Simulation summary

DFT-PBE gives Al₄P₂NAs in Pm, #6 an E_form of -0.53 eV per atom. DFT-PBEsol predicts that chalcopyrite MgSiP₂ has a B0 of 75 GPa. HSEsol gives a (110) slab of cubic HgTe in F4̄3m, #216 (film thickness 11.8 Å) a valence band maximum below the vacuum level of 5.42 eV. When HgTe (F-43m) is measured, the ionisation energy is 5.5 eV (photoelectric threshold). DFT-PBEsol gives rhombohedral Bi in R-3m (remark: doubtful: the k-mesh, or the interpolation on it, may be too coarse) a DOS within ~0.2 eV of EF of 0.060 states/eV per atom. DFT-PBEsol gives SnGeSi₄N₈ in Pm, #6 a polycrystalline shear modulus in the Voigt-Reuss-Hill approximation of 80.40 GPa and a Young's modulus E in the Hill approximation of 211.4 GPa. DFT-PBE gives a (112̄0) slab of Ga₂La in P6/mmm, #191 (film thickness 10.7 Å) a calculated VBM–CBM gap of 0.00 eV. Experimentally, bulk Ga2La (P6/mmm) has a band gap of 0 eV (a metal, no gap). DFT-PBEsol predicts that Na₂HF in P4/mmm, #123 has a volume per atom of 12.9 A^3/atom. MACE-MPA-0 (machine-learned potential) predicts that the (001) surface of Hf3C2N in I4/mmm (20.6 Å film) has a surface energy σ of 1.98 J/m^2. HSE06@PBE gives CsICl₂ in R3̄m, #166 a calculated minimum vertical band gap of 3.546 eV. DFT-PBEsol gives a neutral Mg vacancy (next to 3 Se and 1 Te) in Mg2Zn4Se3Te3 in P3m1 (36-atom cell) (remark: doubtful: the moment doesn't fit the electron count, so bands are partly filled on this k-mesh) a total magnetic moment per cell of 0.691 μB and a maximum local spin moment of 0.085 μB. DFT (LDA) predicts that a nanosheet of W₃S₄Se₂ in Cm, #8 (1-layer slab) (remark: doubtful) has a valence band maximum below the vacuum level of 5.49 eV. rSCAN predicts that BaGe₅ in Imma, #74 has a DOS within ~0.4 eV of EF of 0.250 states/eV per atom. DFT-PBE predicts that Cd substituting for Al (6-fold site) in InGaAl2O6 in Cm (1 in 6) has a lattice parameter a of 12.85 Å, a b-axis length of 3.162 Å, a unit-cell edge length c of 5.911 Å, a mean dopant-site bond length (CN = 6) of 2.301 Å and a lattice volume change on a per-atom basis of 4.921 %. TPSS gives sulfur incorporated on the tellurium sublattice (site 3 of 3) in a sheet of Sb₄Se₃Te₃ (site fraction 1/6) (remark: doubtful: it includes the strain energy of another functional's geometry) a substitution energy E_sub of -0.07 eV. DFT-r2SCAN gives the neutral tantalum vacancy in Ta₂MgO₆ in Pmn2₁, #31 (36-atom simulation cell) a total magnetic moment per cell of 5 μB and a maximum local spin moment of 0.907 μB. DFT-PBE gives a film with its surfaces parallel to the (101) planes of CoMo (film thickness ~8 Å, {111}-oriented with respect to the parent cubic axes, Rh in place of the outermost Co) a DOS within ~0.2 eV of EF of 1.196 states/eV per atom. DFT-PBE gives Pb3SiGe4 in P-43m an E_form of 0.23 eV per atom. DFT-PBEsol predicts that AgRbB₂F₈ in Amm2, #38 has a calculated density of 3.195 g cm⁻³, a mean nearest-neighbour distance of 1.617 Å, a lattice parameter a of 7.626 Å, a b-axis length of 7.417 Å, a unit-cell edge length c of 6.743 Å and a mean interatomic distance between rubidium and its 8 nearest neighbouring atoms of 2.749 Å. DFT-PBEsol gives a (110) slab of NiPtCo₂Fe₂ in P4/mmm, #123 (film thickness 8.2 Å) a maximum local spin moment of 3.010 μB. PBE+D3 predicts that the neutral tellurium vacancy in Cu₃TeS₃Cl in R3m, #160 (32-atom supercell, referenced to the pure elements) (remark: doubtful: it includes the strain energy of another functional's geometry) has a formation energy of 1.95 eV. PET-OMat-S+D3(BJ) (machine-learned potential) predicts that NbTaP₂ in Imm2, #44 has an E_form of -1.04 eV per atom. DFT (LDA) gives GaInZn₂Sc₂O₈ in Cm, #8 (remark: doubtful: it includes the strain energy of another functional's geometry) an E_form of -2.45 eV per atom. WC gives a (001) slab of AgTi₂ in I4/mmm, #139 (film thickness 18.1 Å) a work function of 3.48 eV. PBE+D3 predicts that orthorhombic K₃SbS₄ has a volume per atom of 29.2 A^3/atom. When it is measured, the volume is 29.12 Å³/atom (diffraction).